Calculated properties

Ni3Pt4 [No. 8]
functional: PBEsol
electronic DOS in a window of about ±0.4 eV centered on the Fermi energy: 1.455 states/eV per atom
degree of spin polarisation around EF: -39.67 %
max. atomic spin moment ms: 0.771 Bohr magnetons

body-centered cubic Ta, V_Ta (q = 0), 32-atom host supercell
functional: PBEsol
electronic DOS in a window of about ±0.4 eV centered on the Fermi energy: 1.190 states/eV per atom

YCl3 [C2/m]
functional: PBE+D3(BJ)
remark: doubtful
electron band mass: 1.25 m_e

Zr2Zn [I4/mmm]
functional: PBE
mean atomic volume: 20.5 Å³ per atom

Co3NiSi8 [No. 47], Si_i (q = 0), 24-atom cell, chemical potentials of the pure elements
functional: RPBE
remark: doubtful: it includes the strain energy of another functional's geometry
energy of formation: 3.53 eV

O4RuW [No. 65]
functional: PBE
remark: doubtful: it includes the strain energy of another functional's geometry
E_form: -1.55 eV/atom

clinocervantite (O2Sb), (001) surface plane, thickness t = 9.1 Å
functional: PBEsol+D3(BJ)
computed E_gap: 0.00 eV
experiment: bulk O2Sb (Pna21): band gap = 3.26 eV (powder, UV-vis absorption at room temperature)

Al4S2SeTe, two-dimensional (2D) nanosheet
functional: HSE06@PBE
computed maximum bandgap in the neighbourhood of the Fermi energy: 2.235 eV
computed HOMO-LUMO gap: 2.235 eV